Computed values

formula	symmetry	system	expt.	functional	volume [Å³ per atom]
Zn3Sc4Si	R-3m	-	-	GGA-PBEsol	18
AlV2	Cmcm	+2% biaxial strain in the (010) plane	-	GGA-PBEsol	14
LaPt2Al	R-3m	-	-	HSE	21
NbSi2	Cmcm	-	NbSi2 (P6222): volume 14.60 Å³/atom (diffraction)	HSE	15
Pd3Hf	Pm-3m	-	Pd3Hf (P63/mmc): volume 15.57 Å³/atom (diffraction)	optPBE-vdW	16
ReWTa4	P4/mmm	-	-	GGA-PBEsol	17
ScPO4 (scandium phosphate)	Cmmm	-	ScPO4 (I41/amd): volume 10.50 Å³/atom (diffraction)	GGA-PBEsol	10
Al4Ga2P3Sb3	P-4m2	-	-	r²SCAN	25
Zr2Ta2GeSi	P4mm	-	-	HISS+SOC	18
V3Ta2HfC6	P4mm	-	-	r²SCAN	10
ZnCu2Sr2	Immm	-	-	PET-OMAD-S (machine-learned potential)	23
Cu2TaMg	P4/mmm	-	-	r²SCAN	15
ZnBaGe	P63/mmc	+0.8% biaxial strain in the (0001) plane	unstrained ZnBaGe (P63/mmc): volume 27.68 Å³/atom (diffraction)	HSE	28
FeB (iron monoboride)	P-6m2	+1.5% biaxial strain in the (11-20) plane	unstrained FeB (Pnma): volume 8.23 Å³/atom (300 K, diffraction)	GGA-PBEsol	8
Al6P3AsSb2	P3m1	+0.5% uniaxial strain along [0001]	-	revTPSS	24
BeSrPH	P3m1	-	-	HSEsol	15
L10 PtZn	P4/mmm	-	volume 14.40 Å³/atom (diffraction)	GGA-PBEsol	14
ZrNi2In	P63/mmc	-	-	r²SCAN	16
NbV2C2	R-3m	-	-	DFT-LDA	11
ZnCu2GeTe4	I-42m	-3% uniaxial strain along [110]	-	r²SCAN	27
AlZnMn4	Cmmm	-	-	r²SCAN+rVV10	11
Rb2Ga2SiGe	P-6m2	+1% biaxial strain in the (0001) plane	-	HSE	30
Sr2AsPS6	R3	-	-	rVV10	26
Ir2RuW	Amm2	-	-	GGA-PBEsol	14
V2WB6	R-3m	-	-	AM05	8
Ga5N2As2Sb	R3m	-	-	r²SCAN	19
IrSbSe	Pmn21	-	-	PET-MAD-S 1.6 (machine-learned potential)	21
Ca2ClFAt2	P-4m2	-	-	PET-MAD-S 1.6+D3(BJ) (machine-learned potential)	29
ZnRb4P2	R-3m	-	-	r²SCAN+SOC	38
Al2LuSi2	P-3m1	-0.8% biaxial strain in the (0001) plane	-	PBEsol+D3	18
PdIrSi	F-43m	-	-	r²SCAN	15
corundum vanadium sesquioxide	R-3c	-	volume 9.88 Å³/atom (diffraction)	GGA-PBEsol	9